Calculated properties

compound & symmetry & system & theory & remark & result & experiment \\
\hline
La2GeS & I41/amd, no. 141 & (100)-oriented surface & DFT-r2SCAN & - & ΔE_ads of undissociated H2O at the r²SCAN level -0.81 eV & - \\
MoTi2B2 & P4/mbm, no. 127 & - & DFT-r2SCAN & - & E_f -0.72 eV per atom & - \\
RhCaNaH6 & F-43m, no. 216 & - & DFT-r2SCAN & - & magnetization M 0.00 Bohr magnetons per atom & - \\
MgLaI5 & Cmcm, no. 63 & - & r²SCAN+rVV10 & - & layer exfoliation energy 12.2 meV/Å^2 & - \\
SnTi3N & Cmcm, no. 63 & - & DFT-r2SCAN & - & G-modulus 70 GPa; elastic modulus (E) 182 GPa & - \\
Zn2GeTe4 & I-4 & (101) surface & r²SCAN+rVV10 & may be polar & specific surface energy 0.54 J m⁻² & - \\
pure-silica zeolite A (SiO2) & - & substitutional P impurity at the Si site (P_Si) & the study of a defect in HSE06 (with r²SCAN's lattice and size correction) & - & donor ionisation energy EC − ED calculated with HSE06 1.71 eV; defect acceptor ionization energy EA − EV calculated with HSE06 5.64 eV; HSE06 trap depth of the deepest defect level, relative to the nearest band edge 1.71 eV & - \\
RuMn2V3 & P4/mmm, no. 123 & (213)-oriented surface & DFT-r2SCAN & - & specific surface energy 2.58 J m⁻² & - \\
InCdAgSe3 & Cm, no. 8 & - & DFT-HSE06 & - & valence band complexity factor Nv*K* from HSE06 3.4; smallest eigenvalue of the HSE06 hole effective mass tensor 0.21 mₑ; mh* in the heaviest direction (HSE06) 43.49 mₑ; min[E_VB1(k) − E_VB2(k)] for the top two valence bands near the VBM (HSE06) 0.26 eV; assured valence-band Fermi surface complexity factor Nv*K* from HSE06 2.9; assured HSE06 hole DOS effective mass 0.95 mₑ & - \\
SrSm2FeS5 & I4/mcm & (102) surface & DFT-r2SCAN & - & specific surface energy 0.57 J m⁻² & - \\
SnTi3Ca4Si4O20 & P-1, no. 2 & - & DFT-HSE06 & - & crystal density 3.79 g cm⁻³; energy above the lowest-energy combination of other phases 2 meV/atom & - \\
NiCa & R-3m, no. 166 & - & r²SCAN+rVV10 & - & atomic volume 24.3 Å³ per atom & - \\
Pb2GeTe2Se2 & P21/m & (11-2) surface & r²SCAN+rVV10 & - & specific surface energy 0.27 J m⁻² & - \\
CdAg2Th & Fm-3m, no. 225 & (331)-oriented surface & DFT-r2SCAN & - & specific surface energy 1.20 J m⁻² & - \\
CuPdCa & Pnma, no. 62 & - & r²SCAN+rVV10 & - & atomic volume 18.7 Å³ per atom & - \\
ordered LaGa0.125Al0.875O3 & R-3, no. 148 & - & DFT-HSE06 & - & atomic volume 10.9 Å³ per atom & - \\
TbTeI & Pmmn, no. 59 & - & rev-vdW-DF2 & - & atomic volume 37.9 Å³ per atom & - \\
CuCd2InSe4 & I-42m & - & r²SCAN+rVV10 & - & calculated direct gap Eg^dir 0.29 eV & CuCd2InSe4 (alloy, F-43m): band gap 1.05 eV \\
LaCu2Sb2 & Cmcm & - & DFT-r2SCAN & - & E_ads(O) from r2SCAN -0.572 eV; OOH adsorption energy (r2SCAN) 2.23 eV; r²SCAN adsorption energy difference ΔE_O − ΔE_OOH -2.80 eV & - \\
SnCsSbTe3 & P21/m, no. 11 & - & r²SCAN+rVV10 & - & E_f -0.53 eV per atom & - \\
beta-GaS & - & P at an interstitial site (P_i) & the study of a defect (r²SCAN+rVV10, against HSE06's band edges) & - & defect formation energy (DFE) with EF at the center of the band gap, under defect-favoring growth conditions 2.73 eV; energy to form the interstitial from its elemental reservoir at a mid-gap Fermi level 2.26 eV & - \\
Sn8Nb7O28As & Cm, no. 8 & - & r²SCANh & - & calculated bandgap 2.58 eV & - \\
GaCs2F5 & Pnma, no. 62 & - & r²SCAN+rVV10 & - & magnetization M 0.00 Bohr magnetons per atom & - \\
ZnSrO2 & Pnma, no. 62 & (102)-oriented surface & r²SCAN+rVV10 & - & specific surface energy 1.35 J m⁻² & - \\
moncheite (PtTe2) & - & spin polarization neglected & r²SCAN+rVV10 & - & crystal density 9.97 g cm⁻³; cohesion energy 4.14 eV per atom; Fermi-level density of states 0.403 per eV per atom & PtTe2 (moncheite, P-3m1): density 10.16 g/cm³ \\
Be2Zr2Mg & P4/mbm, no. 127 & (111)-oriented surface & DFT-r2SCAN & - & specific surface energy 1.96 J m⁻² & - \\
Zn3Hf3N & Fd-3m, no. 227 & - & r²SCAN+rVV10 & - & elongation of the Wulff shape 1; flatness of the Wulff polyhedron 1; weighted surface energy γ̄ (Wulff shape) 2.27 J m⁻²; formation energy at a particle size of 5 nm -0.566 eV per atom; Wulff crystal sphericity 0.98 & - \\
BiSc2O & P63/mmc, no. 194 & - & r²SCAN+rVV10 & - & bulk elastic modulus 106 GPa & - \\
ScTlF6 & R-3, no. 148 & - & G0W0@r²SCAN & - & calculated G₀W₀ quasiparticle band gap 7.59 eV & - \\
WMgSr2O6 & I4/m, no. 87 & - & HSE06 with spin-orbit coupling where it matters, at 300 K & - & density of states effective mass for electrons mde with the HSE06 hybrid functional 3.93 mₑ & - \\
PdVTi2 & P4/mmm, no. 123 & (110)-oriented surface & DFT-r2SCAN & - & specific surface energy 1.97 J m⁻² & - \\
Ga4CdSb4Se & R3m, no. 160 & - & r²SCAN+rVV10 & - & calculated direct gap Eg^dir 0.46 eV & - \\